Calculated properties

| Formula | Symmetry | Case | Functional | Remark | Result | lab value |
|---|---|---|---|---|---|---|
| alpha-MoB2 | - | Cu-for-Mo substitution, 25% Cu | r²SCAN | - | average DOS within approximately ±0.4 eV of the Fermi level 0.410 states/eV per atom | - |
| NbSe2Cl2 | P-1, no. 2 | free-standing 2D crystal, 2 layers | r2SCAN+D3(BJ)-ATM | - | electron affinity 4.14 eV | - |
| TaMo2 | P4/mmm, no. 123 | - | r²SCAN | - | mean atomic volume 16.3 Å3/atom | - |
| Al2Cu | P2_1/m, no. 11 | (0 1 0) surface plane, 5.6 Å film | HSE | - | work function Φ 4.28 eV | - |
| Ag2In2GeO6 | C2/m, no. 12 | (1 1 0) surface plane, 9.4 Å film | HSE | - | surface energy per unit area 1.00 J/m² | - |
| Sc2CS | P6_3/mmc, no. 194 | (11-20) surface plane, 3.4 Å film | N12 | - | calculated band gap 1.34 eV | - |
| VAlO3 | P21/m | - | PET-OMat-S (machine-learned potential) | not the ground state | bulk elastic modulus 132 GPa | - |
| VNbO4 | I4_1/a, no. 88 | - | r2SCAN+D3(BJ)-ATM | - | net spin moment 0.33 Bohr magnetons per atom | - |
| BaPd6Ge4 | P-6m2, no. 187 | - | r²SCAN | - | lattice parameter a 7.289 Å; lattice parameter c 4.137 Å | - |
| CsHg2TlTe3Se | P1, no. 1 | - | PET-MAD-S 1.6+D3(BJ) (machine-learned potential) | - | bulk elastic modulus 14 GPa | - |
| MgCoCrS4 | Imma, no. 74 | Al-for-Cr substitution, 1 in 4 | HSE | doubtful: it includes the strain energy of another functional's geometry | ΔE_sub -0.45 eV | - |
| TiCr6P4 | P-6m2, no. 187 | - | HSE | - | average DOS within approximately ±0.4 eV of the Fermi level 0.564 states/eV per atom | - |
| ordered Hf0.5Ti0.5Se2 | P2/m, no. 10 | - | r2SCAN+D3(BJ) | - | mean atomic volume 23.5 Å3/atom | - |
| In3NP2 | Cmc2_1, no. 36 | (1 1 0) surface plane, 11.5 Å film | GGA-PBEsol | - | electron affinity 4.48 eV | - |
| Hf4IrAs | P4/mcc, no. 124 | - | r2SCAN+rVV10 | - | average DOS within approximately ±0.4 eV of the Fermi level 0.761 states/eV per atom | - |
| Ga4NP2Sb | Pmm2, no. 25 | Se-for-Sb substitution, 1 in 4 | PET-MAD-S 1.6 (machine-learned potential) | - | ΔE_sub -1.09 eV | - |
| LaYBC2 | I4mm, no. 107 | (1 0 0) surface plane, 5.6 Å film | GGA-PBEsol | doubtful: the cell's symmetry or starting geometry may have kept it from a lower structure | surface energy per unit area 1.69 J/m² | - |
| MgY3Ir3Zn2 | Amm2 | - | HSE | - | average DOS within approximately ±0.2 eV of the Fermi level 0.406 states/eV per atom | - |
| Ra2SrPtO6 | Fm-3m, no. 225 | (1 1 0) surface plane, 6.1 Å film | HSE | doubtful: it includes the strain energy of another functional's geometry | surface energy per unit area 0.69 J/m² | - |
| CaO4 | P2/m, no. 10 | - | GGA-PBEsol | - | E_form -1.09 eV atom⁻¹ | - |
| LiZrRhPb | F-43m, no. 216 | neutral vacant Pb site, 32-atom cell, from the pure elements | MACE-MPA-0 (machine-learned potential) | - | formation enthalpy 2.93 eV | - |
| alpha-PbO2-type SnO2 | Pbcn, no. 60 | Ru-for-Sn substitution, 1 in 8 | AM05 | - | net spin magnetisation per cell 2.001 Bohr magnetons | - |
| CsCuBr3 | I4/mmm, no. 139 | neutral vacant Br site (site 2 of 2), 30-atom cell | HISS | - | calculated largest Eg near the Fermi energy 1.857 eV; calculated HOMO-LUMO gap 0.576 eV; net spin magnetisation per cell 1 Bohr magnetons; maximum local spin moment 0.614 Bohr magnetons | undoped CsCuBr3 (orthorhombic, face-sharing octahedral dimers, C2221): band gap 1.8 eV (powder, 300 K, diffuse reflectance UV-Vis) |
| MnSnSb2O8 | Cmmm, no. 65 | neutral antisite Sn on the Sb sublattice, 24-atom cell | r2SCAN+rVV10 | not the ground state | average DOS within approximately ±0.4 eV of the Fermi level 0.124 states/eV per atom; spin polarization near EF 92.50 %; net spin magnetisation per cell 8.982 Bohr magnetons; maximum local spin moment 4.104 Bohr magnetons | - |